{"formula": "Li2AcPuO6", "sg": "R-3", "xc": "HSE06", "computed smallest direct band-gap energy E_g,dir [eV]": 3.43}
{"formula": "La2CuScSe5", "sg": "Cmc21", "xc": "r²SCAN", "computed smallest direct band-gap energy E_g,dir [eV]": 0.47}
{"formula": "Sr2BiFeO6", "sg": "No. 225", "xc": "r2SCAN+U", "computed smallest direct band-gap energy E_g,dir [eV]": 0.74, "computed E_g (with SOC) [eV]": 0.76}
{"formula": "CaZn(SO4)2", "sg": "No. 147", "xc": "HSE06", "computed smallest direct band-gap energy E_g,dir [eV]": 7.56, "computed E_g (with SOC) [eV]": 7.26}
{"formula": "PtTeI2", "sg": "No. 11", "xc": "HSE06", "computed smallest direct band-gap energy E_g,dir [eV]": 0.93, "computed E_g (with SOC) [eV]": 0.00}
{"formula": "Ba2HgO2At2", "sg": "No. 12", "xc": "HSE06", "computed smallest direct band-gap energy E_g,dir [eV]": 3.80, "computed E_g (with SOC) [eV]": 2.75, "computed smallest same-k valence-to-conduction gap with SOC [eV]": 2.96}
{"formula": "C8H9Cl2NO4", "sg": "No. 2", "xc": "HSE06", "computed smallest direct band-gap energy E_g,dir [eV]": 2.28, "computed E_g (with SOC) [eV]": 2.28}
{"formula": "CuAl5Te8", "sg": "C2", "xc": "r2SCAN+rVV10", "computed smallest direct band-gap energy E_g,dir [eV]": 1.19, "computed E_g (with SOC) [eV]": 1.06}
{"formula": "C8H6CuN3", "sg": "P21/c", "xc": "HSE06", "computed smallest direct band-gap energy E_g,dir [eV]": 2.63, "computed E_g (with SOC) [eV]": 2.54}
{"formula": "Ba2MnTiS6", "sg": "No. 166", "xc": "HSE06", "computed smallest direct band-gap energy E_g,dir [eV]": 0.37}
{"formula": "Cu2CoGeSe4", "sg": "Pmn21", "xc": "HSE06", "computed smallest direct band-gap energy E_g,dir [eV]": 1.39}
{"formula": "TlHoF6", "sg": "No. 148", "xc": "r²SCAN", "remark": "4f levels left out", "computed smallest direct band-gap energy E_g,dir [eV]": 5.03, "computed E_g (with SOC) [eV]": 4.73, "computed smallest same-k valence-to-conduction gap with SOC [eV]": 5.03}
{"formula": "Sr2WO5", "sg": "C2/c", "measured": "Sr2WO5 (Pna21): band gap = 4.0 eV (powder, UV-vis diffuse reflectance)", "xc": "HSE06", "computed smallest direct band-gap energy E_g,dir [eV]": 4.17, "computed E_g (with SOC) [eV]": 3.82, "computed smallest same-k valence-to-conduction gap with SOC [eV]": 4.13}
{"formula": "ordered K0.5Na0.5ReO4", "sg": "No. 12", "xc": "HSE06", "computed smallest direct band-gap energy E_g,dir [eV]": 5.87, "computed E_g (with SOC) [eV]": 5.81, "computed smallest same-k valence-to-conduction gap with SOC [eV]": 5.84}
{"formula": "O3-LiTiS2", "xc": "HSE06", "computed smallest direct band-gap energy E_g,dir [eV]": 1.81}
{"formula": "SrTi4(AsO4)6", "sg": "No. 148", "xc": "HSE06", "computed smallest direct band-gap energy E_g,dir [eV]": 4.92, "computed E_g (with SOC) [eV]": 4.88}
{"formula": "Ag2ZrTi2S6", "sg": "No. 162", "xc": "HSE06", "computed smallest direct band-gap energy E_g,dir [eV]": 0.95}
{"formula": "RbYbSb", "sg": "No. 129", "xc": "HSE06", "computed smallest direct band-gap energy E_g,dir [eV]": 1.91, "computed E_g (with SOC) [eV]": 1.35, "computed smallest same-k valence-to-conduction gap with SOC [eV]": 1.37}
{"formula": "Na3UF7", "sg": "Cm", "xc": "HSE06", "computed smallest direct band-gap energy E_g,dir [eV]": 3.57}
{"formula": "AgHg2O2(NO3)", "sg": "No. 62", "xc": "HSE06", "computed smallest direct band-gap energy E_g,dir [eV]": 1.99, "computed E_g (with SOC) [eV]": 1.96, "computed smallest same-k valence-to-conduction gap with SOC [eV]": 1.99}
{"formula": "BiMgRh2O6", "sg": "No. 146", "xc": "HSE06", "computed smallest direct band-gap energy E_g,dir [eV]": 1.09}
{"formula": "Ba3CeHf2O9", "sg": "P-3m1", "xc": "HSE06", "computed smallest direct band-gap energy E_g,dir [eV]": 4.30, "computed E_g (with SOC) [eV]": 4.23, "computed smallest same-k valence-to-conduction gap with SOC [eV]": 4.23}
{"formula": "PmRhTe", "sg": "No. 216", "xc": "r²SCAN", "remark": "4f levels left out", "computed smallest direct band-gap energy E_g,dir [eV]": 0.93, "computed E_g (with SOC) [eV]": 0.87, "computed smallest same-k valence-to-conduction gap with SOC [eV]": 0.87}
{"formula": "C12H9N3O2S", "sg": "P-1", "xc": "HSE06", "computed smallest direct band-gap energy E_g,dir [eV]": 3.93, "computed E_g (with SOC) [eV]": 3.85}